Calculated properties

compound & space group & method & result & experiment \\
\hline
Os₂Ru₃Th₂B₄ (010) surface & Fmmm & r2SCAN meta-GGA & surface energy σ 1.98 J/m2 & - \\
Bi₂EuSrLi₂ & P3̄m1 & r2SCAN meta-GGA & shear modulus G 27.7 GPa; Young's modulus (Y) 65 GPa & - \\
CeScN2 & R-3m & r2SCAN meta-GGA & shear modulus G 104 GPa; Young's modulus (Y) 258 GPa & - \\
RbV2HS2 & P4/mmm & r2SCAN meta-GGA & mass density 3.85 g cm⁻³; E_compound − E_competing phases -75 meV atom⁻¹; cohesive energy 4.16 eV per atom & - \\
TlAu₂P₂ & Cmcm & r2SCAN meta-GGA & mass density 10.31 g cm⁻³; cohesive energy 3.34 eV per atom; electronic DOS g(EF) 0.29 per eV per atom & - \\
Co₈P & Cmmm & r2SCAN meta-GGA & average volume per atom 11.0 Å3/atom & - \\
InPtSc & P6̄2m & DFT (PBE) & formation enthalpy -0.91 eV per atom & - \\
NaCuTe & P-43m & r2SCAN meta-GGA & average volume per atom 32.8 Å3/atom & NaCuTe (P4/nmm): volume = 22.73 Å³/atom (diffraction) \\
Os₅NiLu₃ & R3̄m & DFT (PBE) & average volume per atom 17.2 Å3/atom & - \\
Rb₂MgC₂O₆ & R3̄m & r2SCAN meta-GGA & bulk modulus B 55 GPa & - \\
matlockite (PbClF) & P4/nmm & r²SCAN+rVV10 & shear modulus G 23 GPa; Young's modulus (Y) 61 GPa & - \\
Mo₂C & Pnnm & DFT (PBE) & formation enthalpy -0.14 eV per atom & Mo2C (hexagonal, P63/mmc): formation enthalpy = -0.159 eV/atom \\